At the PET-MAD-S 1.6 (machine-learned potential) level, tetragonal ZrTiSn [P4/nmm, no. 129] shows a shear modulus (Hill average) of 55.57 GPa, a Young's modulus (Hill average) of 141.4 GPa, an elastic constant C11 of 140.2 GPa, an elastic constant C12 of 86.65 GPa, an elastic constant C13 of 72.20 GPa and an elastic constant C33 of 196.1 GPa. According to PET-MAD-S 1.6 (machine-learned potential), chalcopyrite ZnSiAs2 [I-42d] (at 3 GPa) has a volume of 20.7 Å³/atom. At the r2SCAN meta-GGA level, tetragonal LuTe [P4/nmm, no. 129] shows a volume of 27.3 Å³/atom. In the lab, LuTe (Fm-3m) shows a volume of 26.48 Å³/atom (diffraction). At the HSE06 hybrid DFT level, tetragonal RbLiWO4 [I-4, no. 82] (on the lattice of CsLiWO4) shows a mean distance to the nearest neighbour of 2.002 Å and a mean distance from the Rb site to its 12 nearest neighbours of 3.413 Å. At the r2SCAN meta-GGA level, B2 NiIn shows a bulk modulus of 137 GPa. According to optPBE-vdW, Cd3ZnSe3Te [Pm] has a calculated band gap of 0.48 eV. At the r²SCAN-L level, tetragonal CaPd2PSi [I4mm, no. 107] (on the lattice of CaPd2PAs) shows a calculated band gap of 0.00 eV. At the SevenNet-l3i5 (machine-learned potential) level, rhombohedral Au2In2BiSb [R3m, no. 160] shows an elastic constant C44 of 4.58 GPa, a Poisson's ratio (Hill average) of 0.464, a longitudinal speed of sound in a polycrystal of 2.743 km/s, a transverse speed of sound in a polycrystal of 0.713 km/s and an elastic Debye temperature of 81.06 K. At the r2SCAN meta-GGA level, tetragonal ScRuZn2 [I4/mmm, no. 139] (on the lattice of YRuZn2) shows a density of states within about 0.2 eV of the Fermi level of 0.429 states/eV per atom, a mean Fermi velocity of 5.710 10⁵ m/s, a Drude plasma energy (mean over directions) of 4.798 eV, a Drude plasma energy (in the basal plane) of 5.227 eV, a Drude plasma energy (along c) of 3.799 eV and a resistivity times mean free path, ρλ (mean over directions) of 12.88 10⁻¹⁶ Ω m². According to r2SCAN meta-GGA, tetragonal Hg3SnSeTe3 [P4/mmm, no. 123] has a volume of 28.1 Å³/atom. At the WC level, tetragonal Ti2Ag [I4/mmm, no. 139] (remark: without LO-TO splitting) shows a top optical phonon of 294 cm-1. At the GGA-PBEsol level, RbGaGeBr6 [P312] shows a shear modulus (Hill average) of 4.67 GPa, a Young's modulus (Hill average) of 12.57 GPa, an elastic constant C11 of 25.77 GPa, an elastic constant C12 of 15.68 GPa and an elastic constant C13 of 9.77 GPa. According to GGA-PBEsol, orthorhombic Ge2Sn3 [Imma, no. 74] has a density of states within about 0.2 eV of the Fermi level of 0.111 states/eV per atom, a shear modulus (Hill average) of 25.83 GPa, a Young's modulus (Hill average) of 65.97 GPa, a Poisson's ratio (Hill average) of 0.277, a Vickers hardness (empirical estimate) of 3.900 GPa and a longitudinal speed of sound in a polycrystal of 3.874 km/s. At the HISS level, orthorhombic HfTi2V6Mn3 [Immm, no. 71] (-3.6% biaxial strain in the (001) plane) shows a volume of 12.8 Å³/atom. At the r²SCAN+D3(BJ) level, 1T-VTe2 [P-3m1] (remark: doubtful) shows a lowest optical phonon at the zone centre (negative if imaginary) of 77.91 cm⁻¹. According to HSE06 hybrid DFT, orthorhombic HfTiSi2O8 [C222, no. 21] (-1.5% uniaxial strain along [010]) has a calculated smallest direct gap of 4.049 eV. At the HSE06 hybrid DFT level, triclinic HgTlAlSeTe3 [P1, no. 1] shows a density of 6.418 g/cm³, a mean distance to the nearest neighbour of 2.595 Å, a lattice constant a of 6.107 Å, a lattice constant b of 6.130 Å, a lattice constant c of 7.498 Å and a mean distance from the Hg site to its 4 nearest neighbours of 2.809 Å. According to HSE06 hybrid DFT, tetragonal AgAlSiSe4 [I-4, no. 82] (+2% uniaxial strain along [001], other dimensions held) has a calculated smallest direct gap of 3.163 eV. According to GGA-PBEsol, InGa4PAs4 [R3m] (at 2 GPa) has a lowest optical phonon at the zone centre (negative if imaginary) of 35.11 cm⁻¹. According to GGA-PBEsol, cubic TiAgZn2 [Fm-3m, no. 225] (on the lattice of ZrAgZn2) has a density of states within about 0.2 eV of the Fermi level of 0.674 states/eV per atom and a mean Fermi velocity of 3.154 10⁵ m/s. According to r2SCAN meta-GGA, trigonal BaSi2 [P-3m1, no. 164] (at 1 GPa) (remark: without LO-TO splitting) has a top optical phonon of 415 cm-1. When BaSi2 (orthorhombic, Pnma) is measured, the highest zone-centre phonon is 486 cm⁻¹ (film, Raman microscopy). At the r2SCAN meta-GGA level, tetragonal Cu4MnSe4 [I-42m, no. 121] (at 16 GPa) shows a lattice constant a of 5.237 Å, a lattice constant c of 10.84 Å, a density of 6.982 g/cm³, a mean distance to the nearest neighbour of 2.304 Å, a shortest distance from Mn to its first shell of neighbours of 2.409 Å and a longest distance from Mn to its first shell of neighbours of 2.618 Å. According to WC, hexagonal YZrNi4Al2 [P-6m2, no. 187] has a calculated band gap of 0.00 eV. According to WC, orthorhombic Ti2TaNbC4 [Pmm2, no. 25] has a density of states within about 0.2 eV of the Fermi level of 0.300 states/eV per atom.